## rock salt rubidium fluoride
PBE+D3 results
longitudinal sound velocity: 3.48 km/s
transverse elastic wave velocity: 1.92 km/s
Debye temperature θD: 221 K
experimental value: longitudinal speed of sound 3.416 km/s (rock salt, 295 K, Hill average of single-crystal constants, ultrasonic pulse), transverse speed of sound 1.828 km/s (rock salt, 295 K, Hill average of single-crystal constants, ultrasonic pulse), Debye temperature 215.1 K (rock salt, single crystal, 295 K, from elastic constants, Hill average of room-temperature elastic constants, ultrasonic pulse)

## diopside (calcium magnesium disilicate) (C2/c)
BLYP results
volume per atom: 11.7 Å³ per atom
experimental value: volume 10.98 Å³/atom (diffraction)

## orthorhombic Ruddlesden–Popper La-4310 (Cmce)
rev-vdW-DF2 results
a: 5.393 angstrom
unit cell dimension b: 27.729 angstrom
c-axis length: 5.467 angstrom
experimental value: a = 5.413, b = 27.96, c = 5.462 Å (diffraction, on the paper's own axes)

## barium boride (BaB6) (Pm-3m)
r2SCAN0 results
ΔEf: -0.52 eV per atom
experimental value: formation enthalpy -79.6 kcal/mol (298 K)

## post-perovskite CaPtO3
r2SCAN+rVV10 results
ΔEf: -1.85 eV per atom

## silver indium ditelluride (AgInTe2) (I-42d)
r2SCAN+D4 results
a: 6.494 angstrom
c-axis length: 12.765 angstrom
experimental value: a = 6.419, c = 12.58 Å

## millerite (nickel monosulfide) (R3m)
DFT-HSE06 results
volume per atom: 14.8 Å³ per atom
experimental value: volume 13.96 Å³/atom (diffraction)

## Cu3CdTi4O12 (Im-3)
revPBE+D3 results
volume per atom: 10.1 Å³ per atom
experimental value: volume 10.09 Å³/atom (diffraction)

## BaAg2SnS4 (I222)
DFT-r2SCAN results
a: 6.862 angstrom
unit cell dimension b: 7.232 angstrom
c-axis length: 8.188 angstrom
experimental value: a = 6.885, b = 7.122, c = 8.136 Å (single crystal, single-crystal X-ray diffraction, on the paper's own axes)

## CsTmZnTe3 (Cmcm)
HSEsol results
a: 4.329 angstrom
unit cell dimension b: 16.835 angstrom
c-axis length: 11.434 angstrom
experimental value: a = 4.347, b = 16.712, c = 11.516 Å (153 K, diffraction, on the paper's own axes)

## chromous orthosilicate (Cr2SiO4) (Fddd)
HSEsol results
volume per atom: 10.7 Å³ per atom
experimental value: volume 10.89 Å³/atom (diffraction)

## otavite (CdCO3) (R-3c), on the r2SCAN structure
AFQMC results
energy required to separate the solid into free neutral atoms: 4.89 eV per atom